Calculated properties

Formula, Symmetry, Case, measured, Theory, Remark, Result
CdCl₆CsV, No. 149, "neutral native Cl interstitial (Clᵢ), 27-atom supercell", -, r2SCAN, -, calculated largest energy gap near the Fermi level 0.777 eV; calculated gap between the highest occupied and lowest unoccupied levels 0.128 eV
I₆PbTh, No. 163, "substitutional S impurity at the I site (SI), on 1 of 24 sublattice sites", -, HSE06, -, calculated largest energy gap near the Fermi level 2.853 eV; calculated gap between the highest occupied and lowest unoccupied levels 0.000 eV
stannite Cu2CdSnS4, I-42m, "Co substituting for Cu, 1 in 8", undoped Cu2CdSnS4 (I-42m): optical gap = 1.37 eV, sX-LDA, "doubtful: the moment doesn't fit the electron count, so bands are partly filled on this k-mesh", calculated largest energy gap near the Fermi level 1.135 eV; calculated gap between the highest occupied and lowest unoccupied levels 0.000 eV; total spin moment ms of the cell 2.75 Bohr magnetons; largest on-site spin moment 2.764 Bohr magnetons
Al₄Ga₃N₇, No. 166, -, -, DD-RSH-CAM+SOC, -, calculated largest energy gap near the Fermi level 4.735 eV; calculated gap between the highest occupied and lowest unoccupied levels 4.735 eV
Bi2Sb4S4Te5, -, sheet, -, PBEsol, -, calculated largest energy gap near the Fermi level 0.496 eV; calculated gap between the highest occupied and lowest unoccupied levels 0.496 eV
NaMn3O6, C2/m, "S substituting for O (site 1 of 2), 1 in 18", -, HSE06, -, calculated largest energy gap near the Fermi level 0.989 eV; calculated gap between the highest occupied and lowest unoccupied levels 0.000 eV; total spin moment ms of the cell 24 Bohr magnetons; largest on-site spin moment 2.956 Bohr magnetons
Al₂GaP₃, No. 186, "substitutional As impurity at the P site (AsP) (next to 4 Al), on 1 of 18 sublattice sites", -, MN12-SX, -, calculated largest energy gap near the Fermi level 2.180 eV; calculated gap between the highest occupied and lowest unoccupied levels 2.180 eV
Ag₃Cu₃P₂S₈, No. 1, "substitutional Pb impurity at the Ag site (PbAg) (site 3 of 3), on 1 of 6 sublattice sites", "undoped Ag1.5Cu1.5PS4 (alloy, Pmn21): band gap = 2.37 eV (diffuse reflectance)", HSE06, -, calculated largest energy gap near the Fermi level 0.829 eV; calculated gap between the highest occupied and lowest unoccupied levels 0.812 eV; total spin moment ms of the cell 1 Bohr magnetons; largest on-site spin moment 0.219 Bohr magnetons
Ba2LaRuO6, R-3, -, "Ba2LaRuO6 (P-1): ordered moment = 1.96 μB (powder, for Ru, neutron diffraction)", HSE12, not the ground state, calculated largest energy gap near the Fermi level 2.839 eV; calculated gap between the highest occupied and lowest unoccupied levels 2.839 eV; largest on-site spin moment 1.924 Bohr magnetons
M-type GdTaO4, C2/c, "Zn substituting for Ta, 1 in 8", -, HSE06, -, calculated largest energy gap near the Fermi level 3.964 eV; calculated gap between the highest occupied and lowest unoccupied levels 0.294 eV; total spin moment ms of the cell 53 Bohr magnetons; largest on-site spin moment 6.847 Bohr magnetons
K3YCl6, R-3, "O substituting for Cl, 1 in 24", -, r2SCAN, doubtful, calculated largest energy gap near the Fermi level 3.738 eV
Cs₂O₅Se₂, No. 1, -, -, r2SCAN50, -, calculated largest energy gap near the Fermi level 8.134 eV; calculated gap between the highest occupied and lowest unoccupied levels 8.134 eV
O₈SiTi₃, No. 10, -, -, r2SCAN+D3(BJ), -, calculated largest energy gap near the Fermi level 1.908 eV; calculated gap between the highest occupied and lowest unoccupied levels 1.908 eV
SrTaNO2, I4cm, "Ba substituting for Sr, 1 in 8", "undoped SrTaNO2 (alloy, I4/mcm): band gap = 2.16 eV (diffuse reflectance)", B1WC, -, calculated largest energy gap near the Fermi level 2.635 eV; calculated gap between the highest occupied and lowest unoccupied levels 2.635 eV
Pt₂Si₂TiZr, No. 160, "neutral Si monovacancy (VSi) (10-fold site), 24-atom supercell", -, HSE06, -, calculated largest energy gap near the Fermi level 0.514 eV; calculated gap between the highest occupied and lowest unoccupied levels 0.000 eV
Sr3AsClBr2, P4/mmm, -, -, M11, -, calculated largest energy gap near the Fermi level 6.572 eV; calculated gap between the highest occupied and lowest unoccupied levels 6.572 eV